Calculated properties

Crystal  Symmetry  Case  observed  Functional  Result
Co₄PtRh₅  Amm2, #38  double counting: fixed, bands: r2scan, kelvin: 600  -  r2SCAN+DMFT at 600 K with a fixed double counting, paramagnetic  DMFT spectral gap in the paramagnetic state 0.0 eV
Ba₃Mo₂Nb₂O₁₂  I4̄2d, #122  double counting: following, bands: r2scan, kelvin: 600  -  r2SCAN+DMFT at 600 K, paramagnetic  DMFT spectral gap in the paramagnetic state 0.0 eV; DMFT quasiparticle mass enhancement m*/mb 1.40; DMFT Sommerfeld coefficient Cel/T per formula unit 18.4 mJ/(mol K²); maximum persistent local moment μ_loc (one Cartesian component, paramagnetic DMFT) 0.40 Bohr magnetons; largest DMFT instantaneous local moment m_inst along the spin quantisation axis 1.74 Bohr magnetons
MnSiTi  P6̄2m, #189  double counting: fixed, bands: r2scan, kelvin: 600  -  r2SCAN+DMFT at 600 K with a fixed double counting, paramagnetic  DMFT spectral gap in the paramagnetic state 0.0 eV; maximum persistent local moment μ_loc (one Cartesian component, paramagnetic DMFT) 0.79 Bohr magnetons; largest DMFT instantaneous local moment m_inst along the spin quantisation axis 2.10 Bohr magnetons
FeRh₂Sn₂Ti₂  P4̄m2, #115  double counting: fixed, bands: pbesol, kelvin: 600  -  PBEsol+DMFT at 600 K with a fixed double counting, paramagnetic  DMFT spectral gap in the paramagnetic state 0.0 eV; DMFT quasiparticle mass enhancement m*/mb 2.26; DMFT Sommerfeld coefficient Cel/T per formula unit 42.0 mJ/(mol K²); maximum persistent local moment μ_loc (one Cartesian component, paramagnetic DMFT) 1.27 Bohr magnetons; largest DMFT instantaneous local moment m_inst along the spin quantisation axis 2.04 Bohr magnetons
NbNi2Pd9  P-3m1  double counting: fixed, bands: r2scan, kelvin: 600  -  r2SCAN+DMFT at 600 K with a fixed double counting, paramagnetic  DMFT spectral gap in the paramagnetic state 0.0 eV; maximum persistent local moment μ_loc (one Cartesian component, paramagnetic DMFT) 0.53 Bohr magnetons; largest DMFT instantaneous local moment m_inst along the spin quantisation axis 1.70 Bohr magnetons
FeGe₂  Cmce, #64  double counting: fixed, bands: pbesol, kelvin: 600  FeGe2 (I4/mcm): band gap = 0 eV (metallic, no gap)  PBEsol+DMFT at 600 K with a fixed double counting, paramagnetic  DMFT spectral gap in the paramagnetic state 0.0 eV; DMFT quasiparticle mass enhancement m*/mb 1.80; DMFT Sommerfeld coefficient Cel/T per formula unit 16.8 mJ/(mol K²); maximum persistent local moment μ_loc (one Cartesian component, paramagnetic DMFT) 0.80 Bohr magnetons; largest DMFT instantaneous local moment m_inst along the spin quantisation axis 1.88 Bohr magnetons
CrRu₂V  Fm3̄m, #225  double counting: fixed, bands: r2scan, kelvin: 600  -  r2SCAN+DMFT at 600 K with a fixed double counting, paramagnetic  DMFT spectral gap in the paramagnetic state 0.0 eV; long-time local moment from DMFT 2.23 Bohr magnetons; instantaneous on-site magnetic moment m_inst (DMFT) 2.86 Bohr magnetons
BaMn₂O₆  P4/mmm, #123  double counting: fixed, bands: pbesol, kelvin: 600  -  PBEsol+DMFT at 600 K with a fixed double counting, paramagnetic  DMFT spectral gap in the paramagnetic state 0.0 eV; DMFT quasiparticle mass enhancement m*/mb 2.65; DMFT Sommerfeld coefficient Cel/T per formula unit 55.4 mJ/(mol K²); maximum persistent local moment μ_loc (one Cartesian component, paramagnetic DMFT) 1.71 Bohr magnetons; largest DMFT instantaneous local moment m_inst along the spin quantisation axis 2.47 Bohr magnetons
Hf₂MnMoN₂  Pmma, #51  double counting: following, bands: pbesol, kelvin: 600  -  PBEsol+DMFT at 600 K, paramagnetic  DMFT spectral gap in the paramagnetic state 0.0 eV; DMFT quasiparticle mass enhancement m*/mb 1.63; DMFT Sommerfeld coefficient Cel/T per formula unit 9.5 mJ/(mol K²); long-time local moment from DMFT 0.85 Bohr magnetons; instantaneous on-site magnetic moment m_inst (DMFT) 2.27 Bohr magnetons
C₅TaTi₅  C2/m, #12  -  -  r2SCAN+DMFT at 600 K with a fixed double counting, paramagnetic  DMFT spectral gap in the paramagnetic state 0.0 eV; DMFT quasiparticle mass enhancement m*/mb 1.12; DMFT Sommerfeld coefficient Cel/T per formula unit 9.0 mJ/(mol K²); largest DMFT instantaneous local moment m_inst along the spin quantisation axis 1.52 Bohr magnetons; maximum persistent local moment μ_loc (one Cartesian component, paramagnetic DMFT) 0.11 Bohr magnetons
KFeB3As  I4/mmm  double counting: fixed, bands: r2scan, kelvin: 600  -  r2SCAN+DMFT at 600 K with a fixed double counting, paramagnetic  DMFT spectral gap in the paramagnetic state 0.0 eV; maximum persistent local moment μ_loc (one Cartesian component, paramagnetic DMFT) 2.13 Bohr magnetons; largest DMFT instantaneous local moment m_inst along the spin quantisation axis 2.55 Bohr magnetons
GeMn₂Mo  I4/mmm, #139  double counting: fixed, bands: pbesol, kelvin: 600  -  PBEsol+DMFT at 600 K with a fixed double counting, paramagnetic  DMFT spectral gap in the paramagnetic state 0.0 eV; maximum persistent local moment μ_loc (one Cartesian component, paramagnetic DMFT) 2.41 Bohr magnetons; largest DMFT instantaneous local moment m_inst along the spin quantisation axis 2.97 Bohr magnetons
MnSbTi₆  Pm3̄, #200  double counting: fixed, bands: pbesol, kelvin: 600  -  PBEsol+DMFT at 600 K with a fixed double counting, paramagnetic  DMFT spectral gap in the paramagnetic state 0.0 eV; DMFT quasiparticle mass enhancement m*/mb 1.64; DMFT Sommerfeld coefficient Cel/T per formula unit 59.7 mJ/(mol K²); maximum persistent local moment μ_loc (one Cartesian component, paramagnetic DMFT) 1.64 Bohr magnetons; largest DMFT instantaneous local moment m_inst along the spin quantisation axis 2.59 Bohr magnetons
B₄Ca₂CoRh₄  Fmmm, #69  double counting: fixed, bands: r2scan, kelvin: 600  -  r2SCAN+DMFT at 600 K with a fixed double counting, paramagnetic  DMFT spectral gap in the paramagnetic state 0.0 eV; DMFT quasiparticle mass enhancement m*/mb 1.11; DMFT Sommerfeld coefficient Cel/T per formula unit 9.3 mJ/(mol K²); maximum persistent local moment μ_loc (one Cartesian component, paramagnetic DMFT) 0.10 Bohr magnetons; largest DMFT instantaneous local moment m_inst along the spin quantisation axis 1.37 Bohr magnetons
MnCoNi2Si2  P-3m1  double counting: fixed, kelvin: 600  -  r2SCAN+DMFT at 600 K with a fixed double counting, paramagnetic  DMFT spectral gap in the paramagnetic state 0.0 eV; largest DMFT instantaneous local moment m_inst along the spin quantisation axis 3.24 Bohr magnetons
Fe7Rh4Ga  P-3m1  double counting: fixed, bands: pbesol, kelvin: 600  -  PBEsol+DMFT at 600 K with a fixed double counting, paramagnetic  DMFT spectral gap in the paramagnetic state 0.0 eV; maximum persistent local moment μ_loc (one Cartesian component, paramagnetic DMFT) 2.76 Bohr magnetons; largest DMFT instantaneous local moment m_inst along the spin quantisation axis 2.93 Bohr magnetons
CoNiPd₂  P4/mmm, #123  -  -  PBEsol+DMFT at 600 K with a fixed double counting, paramagnetic  DMFT spectral gap in the paramagnetic state 0.0 eV; largest DMFT instantaneous local moment m_inst along the spin quantisation axis 1.98 Bohr magnetons; maximum persistent local moment μ_loc (one Cartesian component, paramagnetic DMFT) 1.81 Bohr magnetons
Co₂Rh  Pnma, #62  double counting: fixed, bands: r2scan, kelvin: 600  -  r2SCAN+DMFT at 600 K with a fixed double counting, paramagnetic  DMFT spectral gap in the paramagnetic state 0.0 eV; maximum persistent local moment μ_loc (one Cartesian component, paramagnetic DMFT) 0.71 Bohr magnetons; largest DMFT instantaneous local moment m_inst along the spin quantisation axis 1.59 Bohr magnetons
Al₃Mn  I4/mmm, #139  double counting: fixed, bands: r2scan, kelvin: 600  Al3Mn (phase not stated): band gap = 0 eV (metallic, no gap)  r2SCAN+DMFT at 600 K with a fixed double counting, paramagnetic  DMFT spectral gap in the paramagnetic state 0.0 eV; maximum persistent local moment μ_loc (one Cartesian component, paramagnetic DMFT) 1.56 Bohr magnetons; largest DMFT instantaneous local moment m_inst along the spin quantisation axis 2.32 Bohr magnetons
BaCo₂N₂  P3̄m1, #164  double counting: fixed, bands: pbesol, kelvin: 600  -  PBEsol+DMFT at 600 K with a fixed double counting, paramagnetic  DMFT spectral gap in the paramagnetic state 0.0 eV; DMFT quasiparticle mass enhancement m*/mb 1.83; DMFT Sommerfeld coefficient Cel/T per formula unit 26.4 mJ/(mol K²); maximum persistent local moment μ_loc (one Cartesian component, paramagnetic DMFT) 0.67 Bohr magnetons; largest DMFT instantaneous local moment m_inst along the spin quantisation axis 1.74 Bohr magnetons
Co₄Ir₅Ni  P2/c, #13  double counting: fixed, bands: pbesol, kelvin: 600  -  PBEsol+DMFT at 600 K with a fixed double counting, paramagnetic  DMFT spectral gap in the paramagnetic state 0.0 eV; DMFT quasiparticle mass enhancement m*/mb 1.93; DMFT Sommerfeld coefficient Cel/T per formula unit 102.8 mJ/(mol K²); maximum persistent local moment μ_loc (one Cartesian component, paramagnetic DMFT) 0.85 Bohr magnetons; largest DMFT instantaneous local moment m_inst along the spin quantisation axis 1.66 Bohr magnetons
CoPd₅Si₃  Amm2, #38  double counting: fixed, bands: r2scan, kelvin: 600  -  r2SCAN+DMFT at 600 K with a fixed double counting, paramagnetic  DMFT spectral gap in the paramagnetic state 0.0 eV; maximum persistent local moment μ_loc (one Cartesian component, paramagnetic DMFT) 0.64 Bohr magnetons; largest DMFT instantaneous local moment m_inst along the spin quantisation axis 1.47 Bohr magnetons
Al₂Fe₄GeSi  P1, #1  double counting: fixed, bands: pbesol, kelvin: 600  -  PBEsol+DMFT at 600 K with a fixed double counting, paramagnetic  DMFT spectral gap in the paramagnetic state 0.0 eV; DMFT quasiparticle mass enhancement m*/mb 2.00; DMFT Sommerfeld coefficient Cel/T per formula unit 61.6 mJ/(mol K²); maximum persistent local moment μ_loc (one Cartesian component, paramagnetic DMFT) 0.83 Bohr magnetons; largest DMFT instantaneous local moment m_inst along the spin quantisation axis 1.85 Bohr magnetons
Ni₃Te₈V₅  Pm, #6  double counting: fixed, bands: pbesol, kelvin: 600  -  PBEsol+DMFT at 600 K with a fixed double counting, paramagnetic  DMFT spectral gap in the paramagnetic state 0.0 eV; DMFT quasiparticle mass enhancement m*/mb 1.90; DMFT Sommerfeld coefficient Cel/T per formula unit 67.7 mJ/(mol K²); maximum persistent local moment μ_loc (one Cartesian component, paramagnetic DMFT) 1.17 Bohr magnetons; largest DMFT instantaneous local moment m_inst along the spin quantisation axis 2.26 Bohr magnetons
Al₂MnO₂Ru₃Zr₆  R3̄m, #166  double counting: fixed, bands: pbesol, kelvin: 600  -  PBEsol+DMFT at 600 K with a fixed double counting, paramagnetic  DMFT spectral gap in the paramagnetic state 0.0 eV; DMFT quasiparticle mass enhancement m*/mb 1.78; DMFT Sommerfeld coefficient Cel/T per formula unit 51.7 mJ/(mol K²); long-time local moment from DMFT 1.87 Bohr magnetons; instantaneous on-site magnetic moment m_inst (DMFT) 2.71 Bohr magnetons
trigonal C₅V₆  -  -  C5V6 (phase not stated): band gap = 0 eV (metallic, no gap)  PBEsol+DMFT at 600 K with a fixed double counting, paramagnetic  DMFT spectral gap in the paramagnetic state 0.0 eV; DMFT quasiparticle mass enhancement m*/mb 1.20; DMFT Sommerfeld coefficient Cel/T per formula unit 14.8 mJ/(mol K²); largest DMFT instantaneous local moment m_inst along the spin quantisation axis 1.74 Bohr magnetons; maximum persistent local moment μ_loc (one Cartesian component, paramagnetic DMFT) 0.13 Bohr magnetons
HfTiMn3Si  P63mc  double counting: fixed, bands: pbesol, kelvin: 600  -  PBEsol+DMFT at 600 K with a fixed double counting, paramagnetic  DMFT spectral gap in the paramagnetic state 0.0 eV; DMFT quasiparticle mass enhancement m*/mb 2.05; DMFT Sommerfeld coefficient Cel/T per formula unit 33.4 mJ/(mol K²); maximum persistent local moment μ_loc (one Cartesian component, paramagnetic DMFT) 0.99 Bohr magnetons; largest DMFT instantaneous local moment m_inst along the spin quantisation axis 2.26 Bohr magnetons
Mn₂MoTi  Fm3̄m, #225  double counting: fixed, bands: r2scan, kelvin: 600  -  r2SCAN+DMFT at 600 K with a fixed double counting, paramagnetic  DMFT spectral gap in the paramagnetic state 0.0 eV; DMFT quasiparticle mass enhancement m*/mb 1.16; DMFT Sommerfeld coefficient Cel/T per formula unit 3.2 mJ/(mol K²); maximum persistent local moment μ_loc (one Cartesian component, paramagnetic DMFT) 0.09 Bohr magnetons; largest DMFT instantaneous local moment m_inst along the spin quantisation axis 1.75 Bohr magnetons
CaFe₃RuSi₄Sr  P4/nmm, #129  double counting: fixed, bands: r2scan, kelvin: 600  -  r2SCAN+DMFT at 600 K with a fixed double counting, paramagnetic  DMFT spectral gap in the paramagnetic state 0.0 eV; maximum persistent local moment μ_loc (one Cartesian component, paramagnetic DMFT) 0.86 Bohr magnetons; largest DMFT instantaneous local moment m_inst along the spin quantisation axis 1.91 Bohr magnetons
CoS₂  Pnnm, #58  j: 0.44, double counting: fixed, bands: r2scan, kelvin: 600  CoS2 (Pa-3): band gap = 0 eV (a metal, no gap)  r2SCAN+DMFT at 600 K with J = 0.44 eV and a fixed double counting, paramagnetic  DMFT spectral gap in the paramagnetic state 0.0 eV; maximum persistent local moment μ_loc (one Cartesian component, paramagnetic DMFT) 0.60 Bohr magnetons; largest DMFT instantaneous local moment m_inst along the spin quantisation axis 1.35 Bohr magnetons
Ti4Mn5FeSi2  P2/m  double counting: fixed, bands: pbesol, kelvin: 600  -  PBEsol+DMFT at 600 K with a fixed double counting, paramagnetic  DMFT spectral gap in the paramagnetic state 0.0 eV; DMFT quasiparticle mass enhancement m*/mb 2.11; DMFT Sommerfeld coefficient Cel/T per formula unit 89.3 mJ/(mol K²); maximum persistent local moment μ_loc (one Cartesian component, paramagnetic DMFT) 1.05 Bohr magnetons; largest DMFT instantaneous local moment m_inst along the spin quantisation axis 2.28 Bohr magnetons
Li4Fe4GeAs3  P4mm  double counting: fixed, bands: r2scan, kelvin: 600  -  r2SCAN+DMFT at 600 K with a fixed double counting, paramagnetic  DMFT spectral gap in the paramagnetic state 0.0 eV; maximum persistent local moment μ_loc (one Cartesian component, paramagnetic DMFT) 1.30 Bohr magnetons; largest DMFT instantaneous local moment m_inst along the spin quantisation axis 2.16 Bohr magnetons